DFT results

Compound & Space group & System & Functional & Remark & Result & experiment \\
\hline
3R graphite (C) & - & -2.4% biaxial strain in the (0001) plane & vdW-DF3-opt2 & - & average volume per atom 8 Å3/atom & unstrained C (R-3m): volume 8.74 Å³/atom (diffraction) \\
Cu2SiSe3 & Imm2 & at 1 GPa & PET-OMat-S (machine-learned potential) & - & average volume per atom 21 Å3/atom & - \\
zinc-blende GaSb & F-43m & +1.2% biaxial strain in the (111) plane & PET-MAD-S 1.6+D3(BJ) (machine-learned potential) & - & strain energy 2.882 meV per atom; average in-plane stress (σ_xx + σ_yy)/2 (tensile > 0) 1.322 GPa & - \\
HfPb2GeO8 & Cmm2 & - & PBEsol & - & Debye temperature (elastic) 421.2 K & - \\
NaLi2As & R3m & - & PBEsol on HSE06 bands with spin–orbit coupling & - & electron mobility averaged over all directions at 300 K 276.3 cm2/V·s; 300 K electron mobility parallel to the basal plane 238.7 cm2/V·s; μ_e along c at 300 K 351.5 cm2/V·s; isotropically averaged hole mobility (T = 300 K) 33.28 cm2/V·s; mobility of holes parallel to the basal plane at T = 300 K 49.68 cm2/V·s; 300 K hole mobility along the crystallographic c axis 0.482 cm2/V·s & - \\
FePt2Ni & P4/mmm & -0.75% uniaxial strain along [001] & HSEsol & - & lowest zone-center optical phonon frequency (negative if imaginary) 110.7 cm-1 & - \\
La4TeSe3At4 & Cm & - & HISS & - & computed VBM–CBM gap 3.0 eV & - \\
In3AlSe6 & Cm & - & rVV10 & - & harmonic mean of the directional hole effective masses 0.824 mₑ & - \\
KMgAsCl6 & P312 & - & HSE06 & - & computed minimum direct band gap 4.512 eV & - \\
ZnSnBi2 & I-42d & - & BEEF-vdW & doubtful: it includes the strain energy of another functional's geometry & enthalpy of formation 0.1 eV per atom & - \\
In2Ga2AlAs3P2 & Cm & - & r²SCAN & doubtful & direction-averaged optical dielectric constant 10.22; static refractive index n(0) averaged over directions 3.197 & - \\
Al5P3As2 & I-4m2 & - & PBEsol & without LO-TO splitting & highest-frequency Γ mode without LO–TO splitting 457 cm-1 & - \\
TaZnAl2 & I-4m2 & - & HISS & - & DOS near E_F (about ±0.2 eV) 0.242 states/eV per atom; mean carrier speed at the Fermi energy 7.512 10⁵ m/s; Voigt–Reuss–Hill shear modulus 97.46 GPa; polycrystalline Young's modulus (Hill) 237.3 GPa; elastic constant C11 224.7 GPa; elastic constant C12 144.6 GPa & - \\
TiMoPtAl3 & Amm2 & - & PBEsol+DMFT & - & maximum dynamically screened moment of a d shell in the paramagnetic state 0.114 Bohr magnetons; largest instantaneous d-shell magnetic moment 1.715 Bohr magnetons; quasiparticle mass renormalisation 1.108 & - \\
HfTi2SiC4 & P3m1 & +1.6% biaxial strain in the (0001) plane, other dimensions held & PBEsol+DMFT & - & maximum dynamically screened moment of a d shell in the paramagnetic state 0.000 Bohr magnetons; largest instantaneous d-shell magnetic moment 1.474 Bohr magnetons & - \\
zinc-blende AlAs & F-43m & -1% biaxial strain in the (111) plane & r²SCAN & - & unit-cell parameter a 5.650 Å; mass density 3.754 g/cm3; mean nearest-neighbour (NN) spacing 2.443 Å; min. As–1NN distance 2.443 Å; distance from As to its farthest first-shell neighbor 2.456 Å; (111) out-of-plane strain 0.492 % & unstrained AlAs (F-43m): a = 5.662 Å; unstrained AlAs (zincblende, F-43m): density 3.76 g/cm³ \\
SnHg2ZnTe4 & P3m1 & - & HSE06 & - & electron band mass 0.10 mₑ & - \\
Cu2HgSnSTe3 & Cm & - & PET-OMat-S (machine-learned potential) & - & enthalpy of formation -0.2 eV per atom & - \\
Ca4Sc4Ga2O13 & I-42m & - & PBEsol & - & average volume per atom 17 Å3/atom & - \\
BaPdInAl & R3m & - & r²SCAN & - & in-plane ρλ product 12.16 10⁻¹⁶ Ω m² & - \\
Sr2BiSbO6 & R-3 & at 2 GPa & DD-RSH-CAM & - & computed VBM–CBM gap 4.2 eV & - \\
ScRuGa & P-62m & - & PBEsol & - & computed VBM–CBM gap 0.0 eV & - \\
RuRh5 & Cmmm & - & OFR2 & - & DOS near E_F (about ±0.2 eV) 1.130 states/eV per atom & - \\
NbAuLi & Cmme & - & r²SCAN & - & DOS near E_F (about ±0.2 eV) 0.441 states/eV per atom & - \\
Mg4ZrAg & P4/mmm & - & SCAN+rVV10 & - & DOS near E_F (about ±0.2 eV) 0.501 states/eV per atom & - \\
Sc5Co4Ni & P4/mmm & - & LDA & - & magnetic moment per atom 0.0 μB per atom & - \\
C2BrNO & P-1 & at 3 GPa & r2SCAN+D3(BJ) & - & average volume per atom 15 Å3/atom & - \\
CsLiPdF6 & P312 & - & r²SCAN & - & mass density 3.809 g/cm3; mean nearest-neighbour (NN) spacing 2.048 Å; unit-cell parameter a 5.225 Å; cell parameter along the c axis 6.644 Å; average distance from the Cs site to its 6 nearest neighbors 2.944 Å & - \\
chalcopyrite AgAlTe2 & - & at 4 GPa & GLLB-SC & - & computed minimum direct band gap 2.615 eV & AgAlTe2 (chalcopyrite, I-42d) at ambient pressure: band gap 2.27 eV (300 K) \\
ZnCd2Al3Bi3Se3 & Cm & on the lattice of ZnCd2Al3Bi3Te3 & SevenNet-0 (machine-learned potential) & without LO-TO splitting & highest-frequency Γ mode without LO–TO splitting 312 cm-1 & - \\
Ba3AlN3 & P63/m & - & PBEsol & without LO-TO splitting & highest-frequency Γ mode without LO–TO splitting 685 cm-1 & - \\
YAgTe2 & P-3m1 & - & r²SCAN & without LO-TO splitting & highest-frequency Γ mode without LO–TO splitting 179 cm-1 & - \\